First-principles data

1. orthorhombic TaZrCo4Si4 in Cmmm, no. 65, +0.8% biaxial strain in the (001) plane: r²SCAN+SOC D(E) averaged from about 0.2 eV below to about 0.2 eV above EF 0.413 states/eV per atom, E(ε) − E(0) 2.367 meV atom⁻¹, mean in-plane stress σ∥ (positive = tensile) 3.646 GPa
2. tetragonal RuTa3 in P4/mmm, no. 123: LDA+SOC D(E) averaged from about 0.2 eV below to about 0.2 eV above EF 0.493 states/eV per atom, mean Fermi velocity ⟨vF⟩ 5.055 10⁵ m/s
3. Mn2GaC in P63/mmc, on the lattice of Mo2GaC: GGA-PBEsol D(E) averaged from about 0.2 eV below to about 0.2 eV above EF 0.557 states/eV per atom, spin polarisation near the Fermi level -40.16 %, highest spin moment of any atom 2.264 μ_B; vs experimental value: Mn2GaC (P63/mmc): ordered moment = 1.51 μB (film, 150 nm, for Mn, 300 K, neutron diffraction)
4. tetragonal Al7Ru in P4/mmm, no. 123: vdW-DF D(E) averaged from about 0.2 eV below to about 0.2 eV above EF 0.421 states/eV per atom
5. rhombohedral SnMn3Nb2 in R-3m, no. 166, on the lattice of Nb2Mn3Ge: mBEEF D(E) averaged from about 0.2 eV below to about 0.2 eV above EF 0.906 states/eV per atom, spin polarisation near the Fermi level -19.55 %, highest spin moment of any atom 2.070 μ_B
6. tetragonal ZnAgIn2Ba in I4mm, no. 107: r2SCAN meta-GGA D(E) averaged from about 0.2 eV below to about 0.2 eV above EF 0.495 states/eV per atom
7. NbRhNi2 in P4/mmm: GGA-PBEsol D(E) averaged from about 0.2 eV below to about 0.2 eV above EF 0.495 states/eV per atom, mean Fermi velocity ⟨vF⟩ 2.377 10⁵ m/s, shear modulus (VRH average) 121.3 GPa, E_VRH 313.0 GPa, C11 375.2 GPa, C12 204.2 GPa
8. Ti2AlSb3 in P-4m2: HISS D(E) averaged from about 0.2 eV below to about 0.2 eV above EF 0.352 states/eV per atom